DFT results

Mg₂HgZnSe₃S [Cm] was studied in GLLB-SC, where its me* equals 0.18 m₀.
Within r²SCAN, ordered Y₂S₀.₅Se₂.₅ [C2/m] is found to have a harmonic mean of the directional hole effective masses of 0.634 m₀.
TaTiCo₆ [Pmm2] (+1% biaxial strain in the (001) plane) was studied in r²SCAN (remark: doubtful), where its density of states N(E) averaged over approximately EF ± 0.2 eV equals 0.777 states/eV per atom, its near-EF spin polarization equals -48.44 %, its largest on-site spin moment equals 1.624 μ_B, its strain-induced change in total energy equals 2.563 meV atom⁻¹ and its average in-plane stress (tensile positive) equals 3.411 GPa.
Rb2CdZnF6 [Fm-3m] was studied in MN12-SX, where its theoretical lowest direct band-gap energy E_dir equals 5.517 eV.
Nb2Mn3Mo [R-3m] was studied in SevenNet-0 (machine-learned potential), where its mean atomic volume equals 14.5 Å^3/atom.
Within GGA-PBEsol, Cs2LiYI6 [Fm-3m] is found to have a me* of 0.82 m₀.
Within r²SCAN, CrB-type VB (-3% uniaxial strain along [010]) is found to have a density of states N(E) averaged over approximately EF ± 0.2 eV of 0.276 states/eV per atom, an average electron speed at the Fermi level of 3.939 10⁵ m/s, a strain-induced change in total energy of 17.75 meV atom⁻¹ and a stress along the uniaxial loading direction (positive for tension) of -21.46 GPa.
Within PBEsol+D3(BJ), NS₃F [Pc] is found to have a theoretical energy gap of 2.16 eV.
Within r²SCAN, Mg₄TiSnO₈ [P1̄] is found to have a lattice parameter a of 5.695 Å, a lattice parameter b of 6.004 Å, a lattice constant c of 6.004 Å, a density of 3.837 g cm⁻³, a mean NN distance of 1.957 Å and a minimum first-shell distance around O of 1.943 Å.
NiPd₃ [Cmmm] was studied in PET-OMat-S (machine-learned potential), where its isotropic shear modulus μ (Hill approximation) equals 53.71 GPa, its VRH Young's modulus equals 145.1 GPa, its Poisson's ratio (Voigt–Reuss–Hill average) equals 0.351, its polycrystalline P-wave velocity equals 4.616 km/s, its aggregate shear-wave velocity VS equals 2.214 km/s and its Debye temperature (elastic) equals 305.2 K.
Sb3GaN4 [P3m1] was studied in GGA-PBEsol, where its mean atomic volume equals 18.0 Å^3/atom.
Y₂CuAl [P4/mmm] was studied in LDA, where its formation energy from the elements equals -0.34 eV/atom.
Within GGA-PBEsol, CuAg₆Sb₂ [P6̄2m] is found to have a formation energy from the elements of 0.15 eV/atom.
Within HSE, zircon-type HfSiO₄ (+1% biaxial strain in the (001) plane) is found to have a lattice parameter a of 6.625 Å, a lattice constant c of 5.912 Å, a density of 6.926 g cm⁻³, a mean NN distance of 1.709 Å, a minimum first-shell distance around Hf of 2.133 Å and a longest Hf bond length in the first coordination shell of 2.240 Å. As measured, HfSiO4 (zircon-type tetragonal, I41/amd) has a = 6.572, c = 5.963 Å (earlier structure determination). As measured, unstrained HfSiO4 (hafnon, I41/amd) has a density of 6.976 g/cm³ (X-ray).
TiSb₃P [Pm] (+2% uniaxial strain along [010]) was studied in r²SCAN, where its mean atomic volume equals 24.3 Å^3/atom.
Cs₂AgRhCl₆ [Fm3̄m] was studied in GGA-PBEsol, where its formation energy from the elements equals -1.23 eV/atom.